{"compound": "Tl2BaSnTe4", "space_group": "P-42_1c, #114", "system": "temperature: 300", "method": "r²SCAN+rVV10", "lattice contribution to the c-axis thermal conductivity at 300 K from Boltzmann transport theory at the r2SCAN level [W m-1 K-1]": 0.24}
{"compound": "Pb3Bi2Te6", "space_group": "Fddd, #70", "method": "r²SCAN+rVV10", "magnetic moment [μ_B/atom]": 0.0}
{"compound": "ordered Hf0.5Zr0.5Os", "space_group": "P4/mmm, #123", "method": "DFT (r2SCAN)", "compression modulus [GPa]": 227}
{"compound": "FeMoO4", "space_group": "P-1, #2", "system": "gap: own, wavelength: 633, thickness: 200", "method": "r²SCAN+U with independent particles and r²SCAN+U's gap, where absorption reaches 1 per μm", "remark": "by direct transitions alone, 0.12 eV above the indirect gap", "E(α = 1 μm⁻¹) [eV]": 1.40}
{"compound": "Bi2SnTe4", "space_group": "R-3m, #166", "system": "carriers: holes, per-atom: 0.1", "method": "DFT (r2SCAN)", "SC transition temperature (r2SCAN, hole-doped, 0.1 h⁺/atom) [K]": 3.5, "r2SCAN-based critical temperature for superconductivity in anisotropic theory under p-type doping of 0.1 holes per atom [K]": 3.7, "electron-phonon coupling strength calculated with r2SCAN at a hole concentration of 0.1 per atom": 0.73, "logarithmic average frequency of the Eliashberg function α²F(ω) from r2SCAN with 0.1 doped holes per atom [meV]": 8.1}
{"compound": "Ba6LaY(BO3)6", "space_group": "R-3, #148", "system": "temperature: 300", "method": "DFT (r2SCAN)", "κ_L along the highest-κ direction at 300 K (r2SCAN, BTE) [W m-1 K-1]": 1.42, "isotropic average of the lattice thermal conductivity tensor at 300 K without isotopic disorder (phonon Boltzmann equation, r2SCAN meta-GGA) [W m-1 K-1]": 1.32, "relative weight of four-phonon processes in the scattering of heat-conducting phonons at 300 K (r2SCAN Boltzmann transport) [%]": 12.2, "phonon mean free path at 50% cumulative lattice thermal conductivity at 300 K (BTE, r2SCAN) [nm]": 17.3, "lattice thermal conductivity along the a axis at 300 K from the Boltzmann transport equation with r2SCAN [W m-1 K-1]": 1.27, "lattice thermal cond. κ_latt ∥ b (T = 300 K, r2SCAN, Boltzmann eq.) [W m-1 K-1]": 1.27}
{"compound": "Zn3GeAs2Se2", "space_group": "P-4m2", "method": "r²SCAN+rVV10", "formation energy from the elements [eV per atom]": -0.5}
{"compound": "CsSrH3", "space_group": "Pm-3m", "method": "r²SCAN+rVV10", "calculated band gap [eV]": 3.2}
{"compound": "ordered Hf0.5Ti0.5O2 (110) surface", "space_group": "P2/c, #13", "method": "DFT (r2SCAN)", "remark": "perhaps lowered by a distortion", "surface energy σ [J m-2]": 1.4}
{"compound": "Li2Ga2Nb2O9 (0001) surface", "space_group": "P-3c1, #165", "method": "DFT (r2SCAN)", "surface energy σ [J m-2]": 0.9}
{"compound": "Sr3PbS4", "space_group": "Pm-3m, #221", "method": "r²SCAN+rVV10", "vertical energy gap from the conduction band edge to the next band up [eV]": 0.00, "minimum splitting between the top two valence bands near the VBM [eV]": 1.39, "m_h* along the lightest direction [m0]": 0.19, "hole effective mass in the heaviest direction [m0]": 0.19, "abs(E_v↑ − E_v↓) [eV]": 0.00, "VB1–VB2 splitting at the VBM [eV]": 1.50}
{"compound": "KGaO2", "space_group": "Pbca, #61", "method": "hybrid DFT (HSE06)", "calculated minimum vertical gap between the valence and conduction bands [eV]": 4.95}
{"compound": "Mo3AlGe3Si2", "space_group": "P1, #1", "method": "DFT (r2SCAN)", "elastic shear modulus [GPa]": 142, "Young's modulus E [GPa]": 341}
{"compound": "SrCuZn2", "space_group": "R-3m, #166", "method": "DFT (PBEsol)", "formation energy from the elements [eV per atom]": -0.2}
{"compound": "Tl2Pb2O3", "space_group": "C2/c, #15", "system": "temperature: 300", "method": "DFT (r2SCAN)", "lattice contribution to the c-axis thermal conductivity at 300 K from Boltzmann transport theory at the r2SCAN level [W m-1 K-1]": 1.21}
{"compound": "NaSc3S4", "space_group": "R-3m", "method": "r²SCAN+rVV10", "energy width ΔE of the transparent range above the lowest plasmon resonance [eV]": 0.49, "hyperbolic bandwidth [eV]": 0.56, "CIELAB chroma": 29, "CIE 1976 lightness (L*)": 38, "CIELAB a*": 28, "b*": -6}
{"compound": "Ga2CN", "space_group": "P-4m2", "method": "DFT (r2SCAN)", "spin polarization P of the electric current (P < 0 for minority spin) [%]": 0.00, "ω_p,min over all directions [eV]": 1.92, "maximum directional plasma frequency ω_p,max [eV]": 5.71, "resistivity scaling figure of merit ρ_0 × λ [10⁻¹⁶ Ω m²]": 15.2, "resistivity–mean free path product along the most favorable axis [10⁻¹⁶ Ω m²]": 10.9, "resistivity × electron MFP, worst axis [10⁻¹⁶ Ω m²]": 68.8}
{"compound": "Mo3O3N", "space_group": "P6_3/m, #176", "method": "DFT (PBEsol)", "elastic shear modulus [GPa]": 100, "Young's modulus E [GPa]": 256}
{"compound": "ordered Na0.5Li0.5Ag3NiPdO6", "space_group": "R3, #146", "method": "r²SCAN+U", "magnetic moment [μ_B/atom]": 0.0}
{"compound": "HfSnGeO6 (100) surface", "space_group": "P4_2nm, #102", "method": "DFT (r2SCAN)", "surface energy σ [J m-2]": 1.3}
{"compound": "cristobalite-type BAsO4", "method": "hybrid DFT (HSE06)", "volume [Å³/atom]": 12, "experiment": "volume = 11.26 Å³/atom (diffraction)"}
{"compound": "Na2N2O3", "space_group": "P-1, #2", "system": "gap: HSE06, wavelength: 589, thickness: 500", "method": "r²SCAN+rVV10 with independent particles and HSE06's gap", "polarization anisotropy of the absorption onset [eV]": 1.25, "α at λ = 589 nm [per μm]": 0.00, "photovoltaic efficiency limit for an absorber thickness of 500 nm [%]": 0.0, "high-frequency dielectric constant ε_∞ in the independent-particle approximation": 2.83, "Abbe no.": 18.1}
{"compound": "NaAg3Bi2Ni4V6O24", "space_group": "I2_12_12_1, #24", "method": "r²SCAN+U", "crystal density [g/cc]": 5.80, "E_hull (compound itself excluded from the hull) [meV/atom]": 16}
{"compound": "NiCr2O7", "space_group": "P2_1/c, #14", "system": "temperature: 300", "method": "Boltzmann equation in PET-OMat, on a structure that the potential relaxed and DFT didn't", "wave-like tunneling fraction of κ_L at 300 K from the Boltzmann transport equation with a machine learning potential [%]": 40.03, "four-phonon scattering rate normalized to the total rate for heat-carrying phonons at 300 K (BTE with MLP force constants) [%]": 31.0, "cutoff MFP giving half of the total lattice thermal conductivity at 300 K by the BTE with a machine-learned force field [nm]": 5.1, "a-axis lattice thermal conductivity at 300 K (BTE, machine-learned potential) [W m-1 K-1]": 1.34, "BTE-calculated LTC along the b axis at 300 K using a machine-learning force field (MLFF) [W m-1 K-1]": 1.03, "c-axis κ_lat at 300 K from Boltzmann transport with a machine-learned force field [W m-1 K-1]": 1.05}
{"compound": "Sr2HfS4", "space_group": "Pbam, #55", "method": "r²SCAN+rVV10", "formation energy from the elements [eV per atom]": -2.2}
{"compound": "NbS4", "space_group": "Cccm", "system": "no spin", "method": "r²SCAN+rVV10", "crystal density [g/cc]": 3.29, "E_coh [eV per atom]": 4.54, "total density of states (TDOS) at E_F [per eV per atom]": 0.078, "experiment": "NbS4 (amorphous): density = 3.38 g/cm³ (mechanochemically prepared powder, gas pycnometry)"}
{"compound": "ScHfN2", "space_group": "P4/nmm, #129", "system": "spin-orbit: if heavy", "method": "the bands' velocities (r²SCAN, with PBEsol's spin-orbit correction)", "plasma energy ħω_p calculated with r2SCAN, including any SOC shift [eV]": 6.47}
{"compound": "CaAg7Al5", "space_group": "Imm2, #44", "method": "r²SCAN+rVV10", "volume [Å³/atom]": 17}
{"compound": "ordered CsRb0.5K0.5HfMoN4 (11-1) surface", "space_group": "P2_1, #4", "method": "DFT (r2SCAN)", "remark": "may be polar", "surface energy σ [J m-2]": 1.1}
{"compound": "InWO4", "space_group": "C2/m, #12", "method": "r²SCAN with independent particles and G0W0's gap, at 589 nm", "optical birefringence at λ = 589 nm (provided ħω is below the direct bandgap)": 0.625, "refractive index n at 589 nm (below the direct band gap)": 2.48}
{"compound": "β-InSe", "space_group": "P6_3/mmc, #194", "system": "temperature: 300", "method": "Boltzmann equation in r²SCAN+rVV10", "r2SCAN BTE lattice thermal conductivity at 300 K, averaged over x, y and z [W m-1 K-1]": 8.58, "300 K lattice thermal conductivity (LTC) in the lowest-κ direction from r2SCAN Boltzmann transport calculations [W m-1 K-1]": 1.66, "ratio of the largest to the smallest principal lattice thermal conductivity at 300 K in r2SCAN with van der Waals interactions": 7.2, "mean relative phonon linewidth at 300 K (dispersion-corrected r2SCAN) [%]": 0.9, "ratio of coherence conductivity κ_c to total lattice thermal conductivity κ_L at 300 K (BTE with the r2SCAN functional) [%]": 0.43, "experiment": "InSe (γ, R3m): thermal conductivity = 0.76 W/(m K) (along c)"}
{"compound": "Hg3As4O8", "space_group": "P2/c, #13", "method": "r²SCAN+rVV10", "crystal density [g/cc]": 6.14, "E_hull (compound itself excluded from the hull) [meV/atom]": 160, "E_coh [eV per atom]": 3.39}